PBE gives MgH2WO5 (P-1) a volume of 12 Å³ per atom. Experiment gives Ta2Ni (I4/mcm) a volume of 15.55 Å³/atom (diffraction). PET-OMat-S (machine-learned potential) gives CuAl2-type Ta2Ni (I4/mcm) a volume of 16 Å³ per atom. PBE gives PtSiS (P213) a volume of 17 Å³ per atom. PBE predicts that HfTiB4 (Immm) has a volume of 9 Å³ per atom. PBE predicts that Zr5CN4 (I4/mmm) has a volume of 12 Å³ per atom. LDA predicts that Ge2Bi2SeSTe3 (Cm) has a volume of 29 Å³ per atom. PBEsol gives AgAuRe2O8 (I-4) a volume of 13 Å³ per atom. In experiments on LiNbO3 (R3c), the volume is 10.62 Å³/atom (300 K, diffraction). r2SCAN predicts that rhombohedral LN (R3c) has a volume of 11 Å³ per atom. optB88-vdW predicts that Li2TaNbO6 (C2) has a volume of 12 Å³ per atom. rev-vdW-DF2 predicts that SnGe3AsS2Cl (Pm) has a volume of 24 Å³ per atom. r2SCAN gives K2Na2OI2 (I4/mmm) a volume of 31 Å³ per atom. MEAM (force field) predicts that L12 Fe3Ni (Pm-3m) has a volume of 12 Å³ per atom.